Simulation summary

When LiH (Fm-3m) is measured, the Debye temperature is 953 K (0 to 300 K, calorimetric, 7LiH, average over temperature range).
Q: What does r2SCANh give for rock-salt lithium hydride?
A: The characteristic Debye temperature Θ is 1197 K.

As measured, Mn2Sb (P4/nmm) has an ordered moment of 3.87 μB (Cu2Sb type, for Mn, M(II) site).
Q: What does MS2 give for tetragonal dimanganese antimonide?
A: The spin moment of manganese is 3.67 Bohr magnetons.

Q: What does r²SCAN give for SmPO4 in P21/c (on the r2SCAN+rVV10 structure) (remark: of the electrons alone, at long wavelengths)?
A: The index of refraction (n) is 1.82 and the refractive index anisotropy (Δn) is 0.0657.

As measured, CsNO3 (P31) has a volume of 18.00 Å³/atom (diffraction).
Task: estimate the r2SCAN+D3 result for cesium nitrate in P31.
Answer: mean atomic volume 17.2 A^3/atom

Task: estimate the BEEF-vdW result for Cs2KMnF6 in Fm-3m.
Answer: net magnetic moment μ 0.40 μ_B/atom

Experimentally, Na2ZnSn2S6 (Fdd2) has a = 12.951, b = 23.58, c = 7.285 Å (293 K, diffraction, on the paper's own axes).
Q: What does optB86b-vdW give for Na2ZnSn2S6 in Fdd2?
A: The length of lattice vector a is 13.045 Å, the b is 23.497 Å and the c is 7.252 Å.

In the lab, NaBr (Fm-3m) shows a = 5.973 Å (rock salt).
Task: estimate the vdW-DF3-opt2 result for rock-salt sodium bromide in Fm-3m.
Answer: length of lattice vector a 5.921 Å

Task: estimate the PBEsol result for skutterudite cobalt triarsenide.
Answer: stiffness matrix element C33 272 GPa, stiffness matrix element C44 82.9 GPa and stiffness matrix element C66 82.9 GPa

In the lab, Y3Al5O12 (Ia-3d) shows a highest zone-centre phonon of 857 cm⁻¹ (garnet, powder, 300 K, Raman spectroscopy).
Task: estimate the rev-vdW-DF2 result for YAG (yttrium aluminum garnet) in Ia-3d (remark: without LO-TO splitting).
Answer: ω_max(Γ) 845 1/cm

When Cs2Ba3P4O14 (P212121) is measured, a = 9.017, b = 9.606, c = 18.689 Å (296 K, diffraction, on the paper's own axes).
Q: What does PBEsol give for Cs2Ba3P4O14 in P212121?
A: The length of lattice vector a is 8.949 Å, the b is 9.623 Å and the c is 18.680 Å.

Experiment gives Cs2AgBiBr6 (Fm-3m) a bulk modulus of 27.3 GPa.
Q: What does HSEsol give for cubic CABB?
A: The B0 is 26 GPa.

In experiments on KCl (Fm-3m), the static permittivity is 4.49 (4.2 K).
Task: estimate the r2SCAN0 result for rock-salt potassium chloride.
Answer: static relative permittivity 4.7

Experiment gives TbN (Fm-3m) a bulk modulus of 176 GPa (high-pressure X-ray powder diffraction to 43 GPa).
Task: estimate the PBE0 result for rock-salt terbium mononitride.
Answer: B0 171 GPa

As measured, LiNO3 (R-3c) has a formation enthalpy of -483.1 kJ/mol (298 K).
Task: estimate the rev-vdW-DF2 result for LiNO3 in R-3c.
Answer: ΔEf -1.09 eV/atom

Q: What does revTPSS give for B2 YRh in Pm-3m?
A: The spin moment of rhodium is 0.00 Bohr magnetons.

In experiments on WCl6 (R-3), the formation enthalpy is -593.7 kJ/mol (298.15 K).
Task: estimate the optB88-vdW result for α-tungsten hexachloride.
Answer: ΔEf -1.12 eV/atom

Q: What does r2SCAN+D4 give for alamosite (lead metasilicate)?
A: The calculated band gap is 3.47 eV.

Experiment gives MgWO4 (P2/c) a band gap of 4.06 eV (wolframite, monoclinic).
Q: What does PBE0 give for monoclinic magnesium tungsten oxide?
A: The calculated Eg^dir is 5.80 eV.

Experimentally, TaTl3S4 (I-43m) has a band gap of 2.6 eV.
Task: estimate the G₀W₀@r2SCAN, plus r2SCAN's shift by spin-orbit coupling result for TaTl3S4 in I-43m (on the r2SCAN+rVV10 structure).
Answer: calculated Eg^dir 3.26 eV

When Au (Fm-3m) is measured, the volume is 16.96 Å³/atom (diffraction).
Q: What does rev-vdW-DF2 give for face-centered cubic gold?
A: The mean atomic volume is 17.6 A^3/atom.

In experiments on Na2Ta4O11 (R-3c), the smallest direct gap is 4.5 eV (powder, UV-vis diffuse reflectance).
Task: estimate the r2SCAN0 result for Na2Ta4O11 in R-3c (on the r2SCAN structure).
Answer: calculated Eg^dir 6.25 eV

Experiment gives Ru2TiSi (Fm-3m) a = 5.96 Å (L2_1, powder, XRD Rietveld refinement).
Q: What does vdW-DF3-opt2 give for Ru2TiSi in Fm-3m?
A: The length of lattice vector a is 5.967 Å.

In experiments on HgBaS2 (Pmc21), the volume is 27.86 Å³/atom (296 K, diffraction).
Task: estimate the revPBE+D3 result for HgBaS2 in Pmc21.
Answer: mean atomic volume 27.4 A^3/atom

Task: estimate the revTPSS result for D88 pentatitanium trisilicide.
Answer: net magnetic moment μ 0.00 μ_B/atom